| Compound | Symmetry | Case | Theory | Remark | Result | lab value |
|---|---|---|---|---|---|---|
| AlGa2O6Sc | #8 | - | r²SCAN | - | formation energy -2.74 eV per atom | - |
| gamma-NOTa | - | +3% biaxial strain parallel to (001) | PBEsol | - | atomic volume 13.9 Å^3/atom | unstrained NOTa (C2/m): volume 13.51 Å³/atom (diffraction) |
| tetragonal Ruddlesden-Popper Hf2O7Sr3 | #139 | -0.8% biaxial strain parallel to (001) | r²SCAN | - | calculated electronic band gap 4.37 eV | - |
| GeSi2O6 | C222 | -0.8% uniaxial strain along [001] | PBE | - | longest O–X distance (X = first-shell neighbor) 1.744 Å; mean transverse normal strain 0.340 % | - |
| CaINNa2 | #123 | uniaxially strained by +1.5% along [100] | PBEsol | doubtful: it includes the strain energy of another functional's geometry | ΔE vs. the undeformed cell 2.419 meV atom⁻¹ | - |
| GaInNSb | #156 | +3% biaxial strain parallel to (0001) | PBEsol | doubtful | Fermi velocity averaged over the Fermi surface 4.100 10⁵ m/s; ΔE vs. the undeformed cell 14.97 meV atom⁻¹ | - |
| NbWS4 | - | sheet | PBE | - | workfunction 5.92 eV | - |
| PtSe8SnV2 | #156 | - | r²SCAN | - | calculated electronic band gap 0.00 eV | - |
| Ba2O6TiZr | #123 | - | PBEsol | - | cell length a 5.764 Å; cell length c 4.112 Å; ρ 6.196 g/cm3; ⟨dNN⟩ 2.180 Å; shortest bond length from Zr to its first coordination sphere 2.056 Å; longest Zr–X distance (X = first-shell neighbor) 2.103 Å | - |
| 3C-germanium carbide | - | uniaxially strained by +1.2% along [111] | r²SCAN | - | atomic volume 12.0 Å^3/atom | - |
| AlN6Sc5 | #157 | - | PET-OMAD-S (machine-learned potential) | - | elastic constant C44 127.8 GPa; Poisson's ratio from the Hill-averaged bulk and shear moduli 0.303; longitudinal wave velocity of the polycrystalline aggregate 8.454 km/s; shear sound speed (polycrystalline) 4.494 km/s; Debye characteristic temperature from elastic data 642.3 K | - |
| CdS2Te2Zn3 | #35 | +1% biaxial strain parallel to (010) | PBE+D3 | - | atomic volume 26.1 Å^3/atom | - |